* TaWS2Se2, Br_Se defect (next to 1 Ta and 2 W) in a sheet, 1 out of 12: rMS-RPBEl (remark: doubtful: it includes the strain energy of another functional's geometry) substitution energy 0.26 eV
* YbZnSn (11-20) surface (P6_3mc), 9.2 Å slab: PBEsol work function 3.79 eV
* PtSbSe (010) surface (Pmn2_1), 15.5 Å slab: HSE06 (remark: doubtful: it includes the strain energy of another functional's geometry) surface energy 1.25 J/m2
* GeBiTe3 (P-31m), two-dimensional structure, 3-layer: r2SCAN+D3(BJ) ionization energy 5.14 eV
* Mg2TaN3 (C2/c), (110) surface, 5.0 Å film: HLE17 electron affinity 2.92 eV
* TaSn3S4Se4 (Pm), two-dimensional structure, layer number N = 1: N12 (remark: doubtful) density of states within about 0.2 eV of the Fermi level 0.242 states/eV per atom
* ordered NaAlS0.5Se1.5 (C2), Sb_S defect, 1 out of 6: rev-vdW-DF2 net spin moment of the cell 1 μB, largest spin moment on one atom 0.292 μB
* MgHg4SSe4 (Cm): B3LYP calculated band gap 0.24 eV
* Cu2CdSnTe4 (I-42m): SCAN0 (remark: doubtful) calculated widest gap near the Fermi level 1.299 eV
* Y4ScSb5 (100) surface (I4/m), 9.6 Å slab: PBEsol density of states within about 0.2 eV of the Fermi level 0.119 states/eV per atom
* monoclinic Cu2SiS3 (Cc), Fe substituting for Si, 1 in 6: PBEsol (remark: doubtful) calculated widest gap near the Fermi level 0.313 eV; vs observed: undoped Cu2SiS3 (Cc): band gap = 2.56 eV (powder)
* ordered ReS0.5Se0.5Te (P-1): LDA (remark: doubtful: it includes the strain energy of another functional's geometry) formation energy -0.35 eV/atom
* Cs2CaCl2I2 (I4/mmm): PET-OMat-S (machine-learned potential) formation energy -2.08 eV/atom
* Hf2Ni2Ga (100) surface (P4/mbm), 10.3 Å slab: HSE06 work function 3.67 eV
* SrPb3Te4 (Cmmm), La substituting for Sr, 1 in 4: PBEsol calculated widest gap near the Fermi level 0.961 eV, calculated gap between filled and empty levels 0.000 eV
* CuTeSeCl (P2_1/c), two-dimensional structure, 3-layer: HSE06+D3 mean distance to the nearest neighbour 2.397 Å, height between the outermost atoms 13.56 Å, mean spacing of the layers 5.337 Å
* Zn2CdTe3 (100) surface (Cmc2_1), 19.7 Å slab: PBEsol surface energy 0.28 J/m2
* HfZr2Ag (110) surface (P4/mmm), 8.9 Å slab: PBEsol work function 3.89 eV
* HfCoAl2 (Cmcm): r2SCAN formation energy -0.53 eV/atom
* Mg4Ag5AuInHg (P2/m): PET-MAD-S 1.6 (machine-learned potential) bulk modulus 70 GPa
* SiS2 (P2_1/c): r2SCAN0 calculated widest gap near the Fermi level 5.008 eV, calculated gap between filled and empty levels 5.008 eV
* CaAg3Ga3 (010) surface (P2_1/m), 4.4 Å slab: HSE06 density of states within about 0.2 eV of the Fermi level 0.397 states/eV per atom
* HgGeSe (010) surface (P2_1/m), 4.0 Å slab: r2SCAN surface energy 0.19 J/m2
* purple plague (AuAl2) (Fm-3m), Rh substituting for Al, 1 in 32: r2SCAN (remark: doubtful) density of states within about 0.4 eV of the Fermi level 0.333 states/eV per atom
* Cr6Rh5Pt (Immm), (001) surface, 11.2 Å film: LDA (remark: doubtful: the cells may be in different spin or electronic states, so their differences needn't come from the stated change) largest spin moment on one atom 2.743 μB
* ordered AlP0.5Sb0.5 (Pmn2_1): HSE06 calculated band gap 1.11 eV
* CsClF (I4/mmm): SOGGA mean electronic relative permittivity 2.646, long-wavelength refractive index (mean over directions) 1.627, birefringence (extraordinary less ordinary index) 0.378
* In5AlN5As (P3m1), neutral In_i defect, 36-atom host supercell, chemical potentials taken from the elemental phases: PBEsol formation energy 0.66 eV
* CaHOAt (C2/m): HSE06 volume 22.7 Å³/atom
* Pb4SnTe5 (I4/mmm), (001) surface, 16.0 Å film: HSEsol calculated smallest direct gap 0.917 eV; vs observed: Pb0.8Sn0.2Te (alloy, Fm-3m): band gap = 0.21 eV (300 K, p-type, electrolyte contact, near-surface region, capacitance-voltage extrapolation)
* Cd3Hg3SeTe5 (P3m1): Stillinger-Weber (force field) elastic constant C44 15.84 GPa, Poisson's ratio (Hill average) 0.322
* ZnTa2O6 (Imm2): PBEsol volume 12.0 Å³/atom; vs observed: ZnTa2O6 (Pbcn): volume = 11.32 Å³/atom (diffraction)